At the GGA-PBE level, Ru2Ni2CuAl5 in P2/m (remark: doubtful: it includes the strain energy of another functional's geometry) shows a formation energy of -0.61 eV per atom. According to r²SCAN, Si2 Ti1 Zr1 in Pmc2<sub>1</sub> (uniaxially strained by -1% along [001]) has an atomic volume of 16.2 Å3/atom. According to rev-vdW-DF2, D022 MoAl<sub>3</sub> (remark: without LO-TO splitting) has a highest optical phonon frequency at Γ of 370 cm⁻¹. At the GGA-PBEsol level, C6 Hf1 Nb1 Ta3 Zr1 in Cm (uniaxially strained by +2.25% along [001]) shows an atomic volume of 11.6 Å3/atom. According to GGA-PBEsol, Li4InVO6 in Cm (+0.5% biaxial strain in the (001) plane) has an atomic volume of 11.5 Å3/atom. According to r2SCAN+rVV10, C3 Hf2 Ta1 in C2/m (C2/m-ordered, unlike-pair fraction 44%) (remark: doubtful: it includes the strain energy of another functional's geometry) has a configurational energy relative to the ordered C2/m structure containing 50% unlike pairs of -7.249 meV per atom. According to GGA-PBEsol, Al4 Mg1 S8 Zn1 in F-43m has a static dielectric constant of 10.8. At the GGA-PBEsol level, S1 Se1 Sn2 in Pmmn shows a frequency of the lowest Γ-point optical mode (negative values denote imaginary frequencies) of -55.96 cm⁻¹. At the PBE+D3 level, CdI2-type stannic selenide shows an atomic volume of 26.9 Å3/atom. Experimentally, it has a volume of 25.73 Å³/atom (diffraction). According to rSCAN, Mo1 N2 W1 in P3m1 (under biaxial strain of +3% in the (0001) plane) has a mean density of states in a window of roughly ±0.4 eV centred on E<sub>F</sub> of 0.390 states/eV per atom. According to DFT-LDA, Ag1 Cu2 Ni1 in I-4m2 has an atomic volume of 12.0 Å3/atom. According to r²SCAN, indium metal (In) in P6<sub>3</sub>/mmc (remark: doubtful: it includes the strain energy of another functional's geometry) has a relative energy E<sub>rel</sub> (reference: I-43m structure) of -0.91 meV per atom. At the PBE+D3(BJ) level, I2 La1 N2 Sb1 in Pmm2 shows a longest Sb bond length in the first coordination shell of 2.214 Å. At the EAM (force field) level, Co3 Pd2 in C2/m shows an atomic volume of 12.8 Å3/atom. According to PBE+D3(BJ), O11 Pb9 Ti1 in P4 (under biaxial strain of -0.75% in the (001) plane) has a conduction-band effective mass of 0.48 mₑ. At the PBE+D4 level, Al3 B5 Sb8 in P3m1 (remark: doubtful: it includes the strain energy of another functional's geometry) shows a formation energy of 0.45 eV per atom. According to PET-OMat-S+D3(BJ) (machine-learned potential), Al2 In1 N5 Sc2 in R-3m has a formation energy of -1.31 eV per atom. At the DFT-LDA level, As1 Ga1 Ti6 in P-6m2 shows a mean density of states in a window of roughly ±0.2 eV centred on E<sub>F</sub> of 0.923 states/eV per atom. According to GGA-PBEsol, As1 Cu1 F3 Li4 in P6/mmm (P = 4.5 GPa) has a length of lattice vector a of 4.964 Å, a cell length c of 4.845 Å, a theoretical density of 3.585 g cm⁻³, an avg. NN distance r<sub>NN</sub> of 1.956 Å, a distance from arsenic to the closest atom in its first coordination shell of 2.423 Å and a longest As bond length in the first coordination shell of 2.423 Å. At the DFT-LDA level, BN in P-6m2 shows an atomic volume of 8.7 Å3/atom. As measured, BN (F-43m) has a volume of 5.91 Å³/atom (diffraction). At the PET-OMat-S (machine-learned potential) level, Co2Pt3PdSi3 in Amm2 (+1.5% uniaxial strain along [100]) shows an atomic volume of 13.9 Å3/atom. At the GGA-PBEsol level, theta-Al2O3 in C2/m (+0.8% biaxial strain in the (001) plane) shows a conduction-band effective mass of 0.37 mₑ. According to GGA-PBE, Al1 Au1 Cu2 in F-43m has an atomic volume of 14.2 Å3/atom. According to GGA-PBE, Ge2 Sn1 Te3 in I4/mmm has a formation energy of -0.12 eV per atom. At the SevenNet-l3i5 (machine-learned potential) level, Ba2 O6 Ru1 Ta1 in Fm-3m shows an incompressibility of 168 GPa. At the GGA-PBE level, HfZr3O8 in I-42m (+1.6% biaxial strain in the (110) plane) shows a directional harmonic mean hole mass ⟨1/m<sub>h</sub>*⟩⁻¹ of 1.374 mₑ, an energy relative to the unstrained structure of 3.132 meV per atom and a half-trace of the in-plane stress tensor (compression negative) of 2.445 GPa. According to DFT-LDA, Al3 Ga1 O8 Zn2 in Cm has a formation energy of -2.56 eV per atom. At the PBE0@PBE level, Al2 La1 O6 Y1 in R32 (+2.4% biaxial strain parallel to (0001), zero out-of-plane strain) shows a calculated minimum direct band gap of 7.508 eV. According to HSE06@PBE, a sheet of GaNbS2Se2 has a calculated minimum direct band gap of 0.973 eV. At the GGA-PBEsol level, B32 lithium aluminide (remark: doubtful) shows an avg. NN distance r<sub>NN</sub> of 2.737 Å, a length of lattice vector a of 6.321 Å and an average of the 8 shortest interatomic distances from the Al site of 2.737 Å. Measurements on LiAl (Fd-3m) find a = 6.38 Å (δ (B32)). According to PBE+D3(BJ), Se8 Sn1 Ti2 V1 in P-3m1 (fixed Hf<sub>2</sub>VSnSe<sub>8</sub> cell) has a net spin moment of 0.09 μ_B/atom. According to GGA-PBE, AlTaO4 in P-4m2 (at 16 GPa) (remark: doubtful) has a directional harmonic mean hole mass ⟨1/m<sub>h</sub>*⟩⁻¹ of 1.101 mₑ.